Simulation summary

Crystal	Space group	Case	Functional	Remark	Highest phonon wavenumber at q = 0 (without LO–TO splitting) [cm⁻¹]	observed
SrPb2O2Br2	C2/m	-	rVV10	without LO-TO splitting	400	-
WMo2	P-1, No. 2	biaxially strained by -3% in the (010) plane	PBEsol	without LO-TO splitting	281	-
TiPtS4	P-3m1, No. 164	-	HSE06+D3(BJ)	without LO-TO splitting	403	-
Zr4GaN3	Pm-3m, No. 221	-	HSE06	without LO-TO splitting	425	-
Ca3SeC3	P-6m2	-1.5% uniaxial strain along [0001]	PBEsol	without LO-TO splitting	1733	-
PtNiCuAl3	P4mm, No. 99	-	HSE06	without LO-TO splitting	373	-
Ag4LiI5	R-3m, No. 166	-	PBEsol	without LO-TO splitting	258	-
strontium hafnium oxide	Cmcm, No. 63	-	r2SCAN	without LO-TO splitting	824	-
AlB4N5	R3m	+0.5% biaxial strain in the (0001) plane	r2SCAN	without LO-TO splitting	1263	-
RbMg4P2Bi	R-3m, No. 166	-	PET-MAD-S 1.6 (machine-learned potential)	without LO-TO splitting	378	-
Sn2HfGeAs4	Cm	-	PBEsol	without LO-TO splitting	276	-
Ni2B	I4/mcm	+2.4% uniaxial strain along [001], other dimensions held	HISS	without LO-TO splitting	443	-
PtAu2Al	I-4m2, No. 119	-	MACE-MPA-0 (machine-learned potential)	without LO-TO splitting	153	-
ordered MgSe0.25Te0.75	R3m, No. 160	-2.4% biaxial strain in (0001), no Poisson relaxation	r2SCAN	without LO-TO splitting	325	-
VFe4AlSi2	R-3m, No. 166	-2.25% biaxial strain in (10-10), no Poisson relaxation	PBEsol	without LO-TO splitting	428	-
HfRhNiCu	Pmmm, No. 47	biaxially strained by -0.8% in the (001) plane	HSE06	without LO-TO splitting	238	-
ScSbSe	I4/mmm	-	r2SCAN	without LO-TO splitting	217	-
cadmium monoxide	Fm-3m, No. 225	-	HSE06	without LO-TO splitting	249	highest zone-centre phonon = 262 cm⁻¹ (rocksalt, infrared measurements)
A15 V3Sn	-	uniaxial [110] strain of -1.5%	HSE06	without LO-TO splitting	270	-
BaMg2PtSi	I4mm, No. 107	-	PET-OMAD-S (machine-learned potential)	without LO-TO splitting	289	-
cinnabar (mercury(II) sulfide)	P3221, No. 154	+1.6% biaxial strain in (11-20), no Poisson relaxation	rVV10	without LO-TO splitting	312	unstrained HgS (P3121): highest zone-centre phonon = 342 cm⁻¹ (Raman and infrared spectroscopy)
A15 V3Pt	-	-	r2SCAN	without LO-TO splitting	273	-
Ca2MgB2O6	C2/m	-	PET-OMat-S (machine-learned potential)	without LO-TO splitting	1268	-
Hf2GeS4Se2	Cm, No. 8	uniaxial [010] strain of -1%	rVV10	without LO-TO splitting	342	-
Cs2Li2SSe	P4mm, No. 99	-	BLYP	without LO-TO splitting	358	-
HfZr5Rh4Cu2	I4mm	+4.5% biaxial strain in the (110) plane	PBEsol	without LO-TO splitting	233	-
Ge7Si3	R3m	+1.6% biaxial strain in the (11-20) plane	r2SCAN	without LO-TO splitting	455	-
Si3Ge2Sn	I-4m2, No. 119	-3.6% strain along the [001] axis, no transverse cell relaxation	GFN1-xTB (tight binding)	without LO-TO splitting	451	-
Ti3Mo2Si2C7	R3m	-2.25% biaxial strain in the (0001) plane	SevenNet-0 (machine-learned potential)	without LO-TO splitting	804	-
CuIr3	Cmmm, No. 65	+2.4% strain along the [100] axis, no transverse cell relaxation	PET-OMat-S (machine-learned potential)	without LO-TO splitting	198	-
Ba2CaAl2As4	C2/m	-	PBEsol	without LO-TO splitting	371	-
AuIn2	Fm-3m, No. 225	uniaxial [110] strain of +0.75%	optB88-vdW	without LO-TO splitting	117	-